First-principles data

Q: What does hybrid DFT (HSE06) give for O1 Sr1 (space group F-43m, no. 216) (on the lattice of BaO)?
A: The calculated band gap is 3.35 eV.
In the lab, unstrained O1 Sr1 (Fm-3m) shows a band gap of 5.7 eV.

Q: What does rVV10 give for Hf2 Se8 Sn1 Zr1 (space group P3m1, no. 156)?
A: The bulk modulus is 35 GPa.

Q: What does PET-OMAD-S (machine-learned potential) give for gamma TiAl (+1.2% shear strain between [001] and [110])?
A: The lowest optical phonon at the zone centre (negative if imaginary) is 266.5 cm⁻¹.

Task: estimate the r2SCAN+D3(BJ) result for Pd1 Pt1 (space group C2/m, no. 12).
Answer: volume 14.8 Å³ per atom

Q: What does DFT (r2SCAN) give for B4 Ti3 Zn1 (space group Pmmm, no. 47)?
A: The lattice constant a is 3.027 Å, the lattice constant b is 3.244 Å, the lattice constant c is 8.244 Å, the density is 5.174 g/cm³ and the mean distance to the nearest neighbour is 2.044 Å.

Task: estimate the DFT (LDA) result for Ni3 Rh1 (space group Pm-3m, no. 221).
Answer: magnetic moment 0.53 μB per atom

Q: What does r2SCAN+rVV10 give for O2 Si1 (space group Ibam, no. 72) (at 6 GPa) (remark: doubtful: it relaxed to a cell whose proportions differ from the given one's by over 8%)?
A: The calculated band gap is 5.79 eV.
As measured, O2 Si1 (amorphous, fused silica) at ambient pressure has a band gap of 8.9 eV.

Q: What does DFT (r2SCAN) give for B1 Hf1 Rh3 (space group Pm-3m, no. 221)?
A: The formation energy is -0.82 eV per atom.

Task: estimate the PBEsol+SOC result for Cd1 Hg1 Te4 Zn2 (space group P3m1, no. 156).
Answer: calculated band gap 0.00 eV

Task: estimate the SevenNet-l3i5 (machine-learned potential) result for Cd3 S2 Se2 Te1 Zn2 (space group Imm2, no. 44).
Answer: bulk modulus 51 GPa

Q: What does r2SCAN0 give for Hg1 O2 Zn1 (space group R3m, no. 160)?
A: The volume is 14.0 Å³ per atom.

Q: What does DFT-PBEsol give for C1 Si1 (space group P42/mnm, no. 136) (+1.6% biaxial strain in the (001) plane)?
A: The calculated smallest direct gap is 2.958 eV.
As measured, unstrained C1 Si1 (cubic, F-43m) has a smallest direct gap of 6.0 eV (300 K).